{"formula": "MgZnO2", "sg": "I41/amd", "case": "-2.4% uniaxial strain along [001]", "xc": "WC", "cell volume per atom [Å³ per atom]": 10}
{"formula": "NaTlCdS₂", "sg": "C2/m, No. 12", "xc": "PET-OMAD-S+D3(BJ) (machine-learned potential)", "cell volume per atom [Å³ per atom]": 24}
{"formula": "ferroelectric lithium metaniobate", "case": "-1% biaxial strain in the (11-20) plane", "experiment": "unstrained LiNbO3 (R3c): volume = 10.61 Å³/atom (293 K, diffraction)", "xc": "HSE06", "cell volume per atom [Å³ per atom]": 10}
{"formula": "Heusler TaRu₂Al", "sg": "Fm3̄m, No. 225", "xc": "r2SCAN", "cell volume per atom [Å³ per atom]": 15}
{"formula": "Hg2GeSiAs4", "sg": "I-42m", "xc": "LDA", "cell volume per atom [Å³ per atom]": 24}
{"formula": "CaSb", "sg": "P6₃/mmc, No. 194", "xc": "r2SCAN", "cell volume per atom [Å³ per atom]": 33}
{"formula": "LaIr2P2", "sg": "I4/mmm", "case": "at 6 GPa", "xc": "HSE06", "cell volume per atom [Å³ per atom]": 17}
{"formula": "Ga2Sb", "sg": "P63/mmc", "xc": "SCAN", "cell volume per atom [Å³ per atom]": 22}
{"formula": "HfZr₂Se₃Te₃", "sg": "P3m1, No. 156", "case": "at 4.5 GPa", "xc": "rev-vdW-DF2", "cell volume per atom [Å³ per atom]": 25}
{"formula": "rocksalt cadmium monoxide", "case": "-1.5% biaxial strain in the (110) plane", "experiment": "unstrained CdO (Fm-3m): volume = 12.95 Å³/atom (diffraction)", "xc": "rev-vdW-DF2", "cell volume per atom [Å³ per atom]": 13}
{"formula": "Sc₃CoPt₂", "sg": "P4/mmm, No. 123", "xc": "HSE06", "remark": "doubtful", "cell volume per atom [Å³ per atom]": 17}
{"formula": "PdAlTe₄", "sg": "C2/m, No. 12", "xc": "optB88-vdW", "cell volume per atom [Å³ per atom]": 27}